Simulation summary

When AuFrCl4 (C2/c) is calculated with r2SCAN+rVV10, the density of states effective mass for electrons is 5.9 m_e, the Nc at 300 K is 3.6e+20 cm^-3, the energy distance from the lowest conduction band to the next is 0.13 eV, the mh* is 3.0 m_e, the hole DOS effective mass is 5.1 m_e and the effective density of states in the valence band at 300 K is 2.9e+20 cm^-3.
We ran DFT-r2SCAN on CrHfGe (Pnma) and found that its density of electronic states at εF is 0.55 per eV per atom.
We ran DFT-r2SCAN on IrMgBiO6 (P-31c) and found that its Bader partial charge averaged over Bi sites is 2.38 e, its Bader partial charge averaged over Mg sites is 1.78 e, its Bader partial charge averaged over Ir sites is 2.19 e and its Bader partial charge averaged over O sites is -1.06 e.
We ran r2SCAN+rVV10 shifted to the HSE06 gap on Fr2LiLaI6 (Fm-3m) and found that its threshold energy for direct absorption of 10 per micrometer is 4.43 eV, its direct absorption coefficient at 589 nm is 0.00 per μm and its η_max of an ideal 0.5 μm thick solar cell (direct transitions only) is 0.0 %.
When Fr2Te5 (C2/m) is calculated with r2SCAN+rVV10, the formation enthalpy is -0.6 eV atom⁻¹.
When C4H10BClN2O (P-1) is calculated with r2SCAN+rVV10, the E(VB) − E(VB−1) is 0.04 eV.
When Pr(HPO3)(H2PO2)·2H2O (P2_12_12_1) is calculated with r2SCAN+rVV10, the cell volume per atom is 11 Å³/atom. As measured, it has a volume of 11.59 Å³/atom (diffraction).
When BiLa6Sb3As2 (C2/m) is calculated with r2SCAN+rVV10, the 5d-projected electron count per La site in the occupied bands is 1.9, the 4f-projected electron count per La site in the occupied bands is 0.2, the La 4f-band center vs. EF (occupied states) is -1.18 eV, the 6s-projected electron count per Bi site in the occupied bands is 1.6, the Bi 6s-band center vs. EF (occupied states) is -10.15 eV and the 6p-projected electron count per Bi site in the occupied bands is 3.7.
When ferroelectric CsH2PO4 is calculated with DFT-r2SCAN, the stiffness coefficient c11 is 82.2 GPa, the stiffness coefficient c12 is 12.6 GPa, the stiffness coefficient c13 is 9.7 GPa, the stiffness coefficient c22 is 33.2 GPa, the stiffness coefficient c23 is 14.2 GPa and the stiffness coefficient c33 is 34.4 GPa.
When LaThN2 (R-3m) is calculated with DFT-r2SCAN, the position of the reflectivity dip is 600 nm and the R_min at the reflectivity dip is 2 %.
When HfRhAl (P-62m) is calculated with DFT-r2SCAN, the imaginary dielectric function ε2 (interband only) at 3 eV is 15 and the imaginary dielectric function ε2 (interband only) at 5 eV is 10.
We ran DFT-HSE06 on Hg2CaRb2Se4 (C2/m) and found that its calculated electronic band gap is 1.8 eV.
We ran DFT-r2SCAN on Sr7NbSi2N9 (P21/m) and found that its bulk/shear modulus ratio is 1.82, its longitudinal elastic wave velocity (vl) is 5.81 km s⁻¹, its transverse elastic wave velocity vt is 3.27 km s⁻¹, its average sound velocity is 3.64 km s⁻¹, its Debye temperature (ΘD) is 427 K and its minimum lattice contribution to the thermal conductivity is 1.1 W/m-K.
We ran DFT-r2SCAN on Ga8Rh3Tm3 (Immm) and found that its modulus of rigidity is 52.7 GPa, its elastic modulus is 136 GPa, its Poisson ratio is 0.29, its volumetric mass density is 9.35 g/cm3, its bulk modulus B is 108 GPa and its AU is 0.22.
We ran DFT-r2SCAN on Au3PdBa4 (Pmm2) and found that its CIE L* is 69, its a* value is 2, its CIELAB b* is 6 and its CIE 1976 a,b chroma is 6.
We ran DFT-r2SCAN on InZn3Au5 (P6_3/mcm) and found that its Fermi-level DOS projected onto Au 5d orbitals (per eV per Au atom) is 0.050, its Fermi-level DOS projected onto Zn 3d orbitals (per eV per Zn atom) is 0.004, its Fermi-level DOS projected onto In 5s orbitals (per eV per In atom) is 0.086 and its Fermi-level DOS projected onto In 5p orbitals (per eV per In atom) is 0.24.
When RuMn2Ge (F-43m) is calculated with DFT-r2SCAN, the position of the reflectivity dip is 740 nm and the R_min at the reflectivity dip is 47 %.
We ran DFT-r2SCAN on RuCoSc2 (Fm-3m) and found that its modulus of rigidity is 60.4 GPa, its elastic modulus is 154 GPa, its Poisson ratio is 0.28, its volumetric mass density is 6.49 g/cm3, its bulk modulus B is 115 GPa and its AU is 0.16.
We ran DFT-r2SCAN on AlPdBa (P2_13) and found that its imaginary dielectric function ε2 (interband only) at 3 eV is 8.2 and its imaginary dielectric function ε2 (interband only) at 5 eV is 3.1.
When MgY2LaO (P4/mmm) is calculated with DFT-r2SCAN, the modulus of rigidity is 39.5 GPa, the elastic modulus is 98.7 GPa, the Poisson ratio is 0.25, the volumetric mass density is 4.93 g/cm3, the bulk modulus B is 65.2 GPa and the AU is 0.42.
When Li2UPuF8 (I-4) is calculated with r2SCAN+U, the total magnetic moment per atom is 0.2 μ_B/atom.
We ran DFT-HSE06 on BeGeAsP (Cc) and found that its calculated electronic band gap is 1.4 eV.
When Bi2S2BrCl (Pmm2) is calculated with r2SCAN+rVV10 shifted to the HSE06 gap, the na(589 nm) is 3.05, the n (E ∥ b, λ = 589 nm) is 4.54 and the index of refraction along c at a wavelength of 589 nm is 2.85.
We ran DFT-r2SCAN on W2LaB6 (Immm) and found that its imaginary dielectric function ε2 (interband only) at 0.5 eV is 41, its imaginary dielectric function ε2 (interband only) at 0.75 eV is 41, its imaginary dielectric function ε2 (interband only) at 1 eV is 35, its imaginary dielectric function ε2 (interband only) at 1.25 eV is 35, its imaginary dielectric function ε2 (interband only) at 1.5 eV is 27 and its imaginary dielectric function ε2 (interband only) at 2 eV is 17.